First-principles data

When monoclinic Ca2Rh2Sb (space group C2/c) is calculated with PBEsol, the E_f is -0.68 eV atom⁻¹.
We ran WC on neutral antisite Hf on the Rh sublattice in trigonal HfRhP (space group P31m) (pure-element reservoirs, 27-atom supercell) (remark: doubtful: it includes the strain energy of another functional's geometry) and found that its E_form is 1.27 eV.
We ran HISS+SOC on the (100) surface plane of orthorhombic CdHg2S3 (space group Cmc21) (film thickness 6.2 Å) and found that its calculated smallest direct gap is 3.251 eV.
We ran SOGGA on O replacing N (next to 5 Al and 1 Ga) in tetragonal GaAl2N3 (space group P4/nmm) (1/24 substitution) (remark: doubtful: it includes the strain energy of another functional's geometry) and found that its substitutional energy is -1.19 eV.
We ran HSE06 on a neutral C interstitial in Y3O (space group P6322) (24-atom cell) and found that its near-Fermi-level density of states (DOS, window half-width ≈ 0.4 eV) is 0.836 states/eV per atom.
When a (10-10) film of Pd2Ga2Al (about 11 Å thick (on the ordered crystal's own axes)) is calculated with HSEsol, the calculated VBM–CBM gap is 0.00 eV.
We ran r²SCAN on Al5Ga3P4As4 (space group P1) and found that its E_f is -0.21 eV atom⁻¹.
When a film, in (101) orientation, of BaCo2Si2 (thickness ≈ 11 Å, indices referred to the ordered cell, Pb substituted for the outermost Si) is calculated with BEEF-vdW, the near-Fermi-level density of states (DOS, window half-width ≈ 0.2 eV) is 0.668 states/eV per atom.
When rhombohedral KScSeTe (space group R3m) is calculated with r²SCAN, the V/N is 29.3 Å3/atom.
We ran PBEsol on Cd5SeTe4 (space group I-4) and found that its E_f is -0.41 eV atom⁻¹.
When a neutral Pt-on-Sc antisite (14-fold site) in Sc4Pt2PdAg (space group R-3m) (32-atom cell) is calculated with PBEsol, the near-Fermi-level density of states (DOS, window half-width ≈ 0.4 eV) is 0.648 states/eV per atom.
When neutral antisite Ti on the Zr sublattice in a sheet of ordered Zr0.5Ti0.5I2 (simulation box of 36 atoms) is calculated with HSE06, the ionization energy is 4.46 eV.
When the neutral Pd vacancy (next to 6 Pd and 6 Pt) in orthorhombic Pt4Pd3 (space group Immm) (simulation box of 35 atoms) is calculated with r2SCAN+SOC, the near-Fermi-level density of states (DOS, window half-width ≈ 0.4 eV) is 1.428 states/eV per atom.
When orthorhombic Ba6HfZr3O14 (space group Amm2) is calculated with HSE06 (remark: doubtful: it includes the strain energy of another functional's geometry), the mixing energy relative to Ba3Hf2O7 and Ba3Zr2O7 in the I4/mmm structure is 0.113 meV/atom.
We ran PBEsol+DMFT on PtCo2CuAl4 (space group I4/mmm) and found that its largest paramagnetic-state d-shell local moment at long times is 0.413 μB, its largest instantaneous d-electron local moment is 1.371 μB and its quasi-particle mass in units of the bare band mass is 1.639.
We ran HSE06 on the (001) surface of tetragonal YNbO4 (space group I41/a) (5.4 Å film) and found that its calculated smallest direct gap is 5.945 eV. Experimentally, bulk YNbO4 (C2/c) has an optical gap of 4.4 eV (luminescence excitation spectrum).
We ran r²SCAN on tetragonal RhSn2 (space group I4/mcm) and found that its V/N is 19.7 Å3/atom. Experiment gives RhSn2 (I4/mcm) a volume of 19.25 Å³/atom (diffraction).
When ZrNbTa2SiGe (space group Imm2) is calculated with AM05 (remark: doubtful: it includes the strain energy of another functional's geometry), the E_f is -0.58 eV atom⁻¹.
We ran r²SCAN on the neutral Ba vacancy (next to 8 Ba) in tetragonal Ba5Ca (space group P4/mmm) (simulation box of 24 atoms) and found that its avg. 1NN radial relaxation around the defect (+ outward, − inward) is -0.122 Å and its largest atomic shift in the host crystal is 0.166 Å.
When orthorhombic LaPdIn2 (space group Cmcm) is calculated with PBEsol, the calculated VBM–CBM gap is 0.00 eV.
When orthorhombic Hf2TiVO8 (space group Imm2) is calculated with TPSS, the near-Fermi-level density of states (DOS, window half-width ≈ 0.4 eV) is 0.212 states/eV per atom, the spin polarization near EF is 92.30 % and the maximum spin magnetic moment on a single atom is 0.937 μB.
When S replacing Te (4-fold site) in orthorhombic Sc3Te4 (space group Pbam) (1/16 substitution) is calculated with BLYP, the near-Fermi-level density of states (DOS, window half-width ≈ 0.4 eV) is 0.453 states/eV per atom.
When Ru6Ge2Si (space group P-62m) is calculated with r2SCAN+rVV10, the near-Fermi-level density of states (DOS, window half-width ≈ 0.4 eV) is 1.141 states/eV per atom.
We ran HSE06 on a neutral native Zr interstitial in cubic Zr4Bi3 (space group I-43d) (simulation box of 28 atoms) and found that its near-Fermi-level density of states (DOS, window half-width ≈ 0.4 eV) is 0.539 states/eV per atom.